Computed values

Within vdW-DF2, orthorhombic Zr2SrPbO6 (Amm2) (lattice fixed to that of BaSrZr2O6) is found to have a calculated band gap of 3.52 eV.
tetragonal AuAl2 (I4/mcm) was studied in r2SCAN (remark: doubtful: it includes the strain energy of another functional's geometry), where its energy of formation equals -0.18 eV per atom. In experiments on AuAl2 (α), the formation enthalpy is -0.4367 eV/atom.
Within PET-OMat-S (machine-learned potential), tetragonal Mo2NbTa2C5 (I4/mmm) is found to have an energy of formation of -0.30 eV per atom.
monoclinic CrMo2Sc (P2/m) was studied in LDA, where its volume equals 14.8 Å³ per atom.
trigonal Bi3Te2Se (P3m1) was studied in PET-MAD-S 1.6+D3(BJ) (machine-learned potential), where its energy of formation equals -0.28 eV per atom.
Within PBE, cubic ordered InAs0.75P0.25 (P-43m) (uniaxial [001] strain of +2.25%) is found to have an energy relative to the unstrained cell of 1.915 meV/atom and a uniaxial stress, positive in tension of 1.095 GPa.
rhombohedral Cu3SbS3 (R3c) was studied in LDA (remark: doubtful: it includes the strain energy of another functional's geometry), where its energy of formation equals -0.26 eV per atom. Experimentally, Cu3SbS3 (P21/c) has a formation enthalpy of -189.3 kJ/mol, or -0.2803 eV/atom (powder, 298 K, EMF with solid electrolyte).
Within PBE, alpha-Sn (Fd-3m) is found to have a density of states within about 0.2 eV of the Fermi level of 0.058 states/eV per atom, a shear modulus (Hill average) of 20.97 GPa, a Young's modulus (Hill average) of 52.32 GPa, an elastic constant C11 of 54.54 GPa, an elastic constant C12 of 24.53 GPa and an elastic constant C44 of 26.24 GPa. When it is measured, the C11 is 69 GPa (semiconducting form), the C12 is 33 GPa (inelastic neutron scattering data) and the C44 is 36.2 GPa (gray tin). When Sn (I41/amd) is measured, the shear modulus is 20.8 GPa (polycrystal, rolled) and the Young's modulus is 55 GPa (polycrystal, rolled).
Within PET-OMAD-S (machine-learned potential), wadsleyite (Mg2SiO4) (uniaxial strain ∥ [001]: +1%, transverse dimensions constant) is found to have an energy relative to the unstrained cell of 0.772 meV/atom and a uniaxial stress, positive in tension of 2.485 GPa.
Within PBE, rhombohedral GaAgNi8Zr2 (R3m) (-3% (0001) biaxial strain, out-of-plane dimension fixed) is found to have a mean distance to the nearest neighbour of 2.476 Å, a shortest distance from Zr to its first shell of neighbours of 2.745 Å and a longest distance from Zr to its first shell of neighbours of 2.925 Å.
monoclinic VTaO5 (Pm) was studied in PBE, where its density equals 5.734 g/cm³, its mean distance to the nearest neighbour equals 1.828 Å, its lattice constant a equals 3.839 Å, its lattice constant b equals 3.679 Å, its lattice constant c equals 6.583 Å and its β of the conventional cell equals 103.7 °.
rhombohedral HfRu2CaO6 (R32) (lattice fixed to that of CaAl2HfO6) was studied in PBE, where its net moment equals 0.17 μB per atom.
tetragonal NiBiO2S (P4mm) was studied in AM05, where its density of states within about 0.2 eV of the Fermi level equals 0.692 states/eV per atom and its largest spin moment on one atom equals 0.000 μB.
Within PBEsol, TaSbV2O10 (P4) is found to have a density of 5.279 g/cm³, a mean distance to the nearest neighbour of 1.764 Å, a lattice constant a of 6.736 Å, a lattice constant c of 3.914 Å and a mean distance from the Sb site to its 6 nearest neighbours of 1.984 Å.
Within PET-OMat-S (machine-learned potential), Ta5Cr3Al2C6 (P3m1) (+3% biaxial strain in the (0001) plane, other dimensions held) is found to have an energy relative to the unstrained cell of 30.42 meV/atom and a mean in-plane stress, positive in tension of 12.80 GPa.
Within LDA, trigonal NiZn2O3 (P-3m1) is found to have a mean electron mass of 0.23 electron masses.